First-principles data

| compound | symmetry | system | method | remark | theoretical bandgap energy [eV] | experimental value |
|---|---|---|---|---|---|---|
| 2H-InCuO₂ | - | at 3 GPa | GW (G₀W₀@PBE) | - | 1.43 | - |
| rhombohedral Hf₂CB | R-3m | on the lattice of Hf2CN | DFT (r2SCAN) | - | 0.00 | - |
| AlNbO2 | R-3m | - | DFT (PBEsol) | - | 0.00 | - |
| hexagonal CuSe | - | -0.75% biaxial strain in the (0001) plane | DFT (PBEsol) | - | 0.00 | - |
| berlinite (AlPO₄) | P3₁21 | +1.6% biaxial strain in the (0001) plane, other dimensions held | PBE0@PBE | - | 8.29 | unstrained AlPO4 (phase not stated): optical gap 8.1 eV |
| rhombohedral ReAg₂Cl₆ | R-3 | - | HSE06@PBE | not the ground state | 2.38 | - |
| KCrF3 | Pm-3m | at 6 GPa | DFT (PBEsol) | - | 0.00 | - |
| PbMgSSe | P3m1 | - | HSE06@PBE | - | 1.19 | - |
| trigonal Al₄TeSeS₂ | P3m1 | +1.5% biaxial strain in the (0001) plane, other dimensions held | GW (G₀W₀@PBE) | - | 1.63 | - |
| monoclinic AlB₂N₂Sb | Cm | - | optB86b-vdW | doubtful: the gap is so narrow that the bands may be crossed or inverted | 0.11 | - |
| BiSbSe₂Te | - | free-standing 2D crystal, +1% biaxial strain in its plane | PBE0@PBE | - | 1.86 | - |
| cubic LiPb | Fd-3m | - | RPBE | - | 0.00 | - |
| tetragonal W₂Ni | I4/mmm | - | DFT (PBE) | - | 0.00 | - |
| CaF2 | Fm-3m | - | GW (G₀W₀@PBE) | - | 10.53 | band gap 12.5 eV |
| hexagonal Y₂ScAlO₆ | P-6m2 | - | hybrid DFT (HSE06) | - | 4.89 | - |
| rhombohedral NiBr₂ | R-3m | +1.6% biaxial strain in the (0001) plane | DFT (PBE) | - | 0.68 | unstrained NiBr2 (R-3m): band gap 3.5 eV (single crystal, 100 K, photoconductivity) |
| SrGa2As2 | P21/c | -1% biaxial strain in the (001) plane | revPBE+D3(BJ) | - | 1.02 | - |
| tetragonal HfVN₂ | P4/mmm | spins ferromagnetic | WC | - | 0.00 | - |
| In3ScAl2N6 | P31m | -2.4% uniaxial strain along [11-20], other dimensions held | DFT (PBE) | - | 1.22 | - |
| orthorhombic Nb₂AsP | Imm2 | -0.75% biaxial strain in the (001) plane | revTPSS | - | 0.00 | - |
| monoclinic ZrTi₃O₈ | P2 | +1.6% uniaxial strain along [001] | PBEsol+U | - | 2.98 | - |
| tetragonal MnFeCo₃Ni₃ | P4mm | +2.25% biaxial strain in the (001) plane, other dimensions held | DFT (PBEsol) | - | 0.00 | - |
| monoclinic Pt₃NiGe₂Si₂ | Pm | -2.4% uniaxial strain along [001] | vdW-DF-cx | - | 0.00 | - |
| monoclinic IrNi₇Si₈ | Cm | +3% biaxial strain in the (001) plane, other dimensions held | DFT (PBEsol) | - | 0.00 | - |
| tetragonal BaAl₂PbO₆ | P4/mmm | - | MS2 | - | 0.00 | - |
| monoclinic CuCrWS₄ | P2/m | - | DFT (r2SCAN) | - | 0.00 | - |
| trigonal HfSn₃S₂Se₆ | P3m1 | +1.6% biaxial strain in the (0001) plane | GLLB-SC | - | 1.12 | - |
| tetragonal PbCaW₂S₆ | P4/mmm | - | DFT (PBE) | - | 0.00 | - |
| TiSnSe4 | P3m1 | on the lattice of TiSnS4 | PBE+D3(BJ) | - | 0.00 | - |
| Nb2Re2S3Se5 | P3m1 | - | DFT (PBEsol) | - | 0.00 | - |
| monoclinic Fe₃CoNi₂ | C2/m | +1% uniaxial strain along [001] | DFT (PBE) | - | 0.00 | - |
| Mo₂SeTe₃ | - | free-standing 2D crystal, -0.5% uniaxial strain in its plane, at right angles to a shortest lattice vector | RPBE | - | 1.28 | - |